Simulation summary

Ga3B2NAs4 (R3m) was studied in r2SCAN+SOC, where its average DOS within approximately ±0.2 eV of the Fermi level equals 0.053 states/eV per atom.
Within r²SCAN, Li₇P (Fm3̄m, #225) is found to have a ΔE_f of -0.13 eV/atom.
Within GGA-PBEsol, HfVB₂ (Amm2, #38) is found to have a bulk modulus of 231 GPa.
delafossite CuTaN2 (R-3m) (on the lattice of NaTaN2) was studied in LDA, where its computed energy gap equals 0.61 eV. Experiment gives unstrained CuTaN2 (delafossite, R-3m) a band gap of 1.5 eV (powder, diffuse reflectance).
Within r²SCAN, zinc-blende cadmium sulfide (F4̄3m, #216) (+3% shear deformation between [110] and [001]) is found to have a mean nearest-neighbor separation of 2.544 Å, a smallest first-neighbour distance of cadmium of 2.544 Å and a d_max from Cd to its first coordination shell of 2.552 Å.
Within GGA-PBEsol, HgZn3SeTe3 (R3m) is found to have a bulk modulus of 50 GPa.
Within r²SCAN, Rh4Cu (I4/m) is found to have a density of 11.82 g/cm³, a mean nearest-neighbor separation of 2.649 Å, an a of 5.959 Å, a c-axis lattice parameter of 3.761 Å and an average distance d_avg from Rh to the 12 nearest atoms of 2.663 Å.
HfMo (Cmm2, #35) was studied in r²SCAN, where its mean atomic volume equals 18.5 Å3/atom.
GaB₃As₃P (P3m1, #156) was studied in PET-OMAD-S (machine-learned potential), where its mean atomic volume equals 15.0 Å3/atom.
Within MACE-MPA-0 (machine-learned potential), PtIr₂Cu₃ (P6̄m2, #187) ((0001) in-plane biaxial strain of +2.25%, no out-of-plane cell relaxation) (remark: without LO-TO splitting) is found to have a maximum zone-center phonon frequency (no LO-TO splitting) of 194 1/cm.
BaSnBiTaO6 (Cm) was studied in SevenNet-0 (machine-learned potential), where its bulk modulus equals 68 GPa.
Within GGA-PBEsol, MgAgAs-type ErPdSb is found to have a softest optical mode frequency at q = 0 (negative if unstable) of 136.6 1/cm.
Within GGA-PBEsol, ordered Ga₀.₂₅Al₀.₇₅Sb₀.₂₅As₀.₇₅ (R3m, #160) (uniaxially strained by -3.6% along [11̄00]) is found to have a softest optical mode frequency at q = 0 (negative if unstable) of 40.73 1/cm.
Within GGA-PBEsol, YAgSe₂ (C2/m, #12) ((010) in-plane biaxial strain of +1%, no out-of-plane cell relaxation) is found to have an E(ε) − E(0) of 1.562 meV per atom and an average in-plane normal stress (+ tensile, − compressive) of 0.986 GPa.
Cs2SnCd2Te4 (C2/m) (on the lattice of Rb2SnCd2Te4) was studied in r²SCAN (remark: without LO-TO splitting), where its maximum zone-center phonon frequency (no LO-TO splitting) equals 166 1/cm.
Within r²SCAN, LiFeF₄ (Cmmm, #65) (uniaxially strained by -0.8% along [100]) is found to have a magnetic moment per atom of 0.00 μB/atom.
Within r²SCAN, FrK4Br5 (Immm) is found to have a ΔE_f of -2.05 eV/atom.
Zr2Pt2PbSi (R3m) was studied in PET-OMat-S (machine-learned potential), where its ΔE_f equals -0.86 eV/atom.
Within r2SCAN+D3(BJ), vulcanite copper monotelluride is found to have a Fermi-surface average of v_F of 7.609 10⁵ m/s.
Within PET-OMat-S (machine-learned potential), Al₂Co (P4/mmm, #123) is found to have a ΔE_f of -0.44 eV/atom.
Within r²SCAN, ScO2 (P-1) (+3% uniaxial strain along [001]) is found to have a softest optical mode frequency at q = 0 (negative if unstable) of 70.88 1/cm.
Li₆TePo₂ (Immm, #71) was studied in r2SCAN+D3(BJ)-ATM, where its hole effective mass m_h* harmonically averaged over directions equals 0.428 m_0.
Within r²SCAN, Ga₂AlB₂N₅ (R3m, #160) is found to have a mean atomic volume of 9.0 Å3/atom.
Au₂CdI₄ (P4̄2m, #111) was studied in r²SCAN, where its effective mass of electrons equals 0.19 m_0.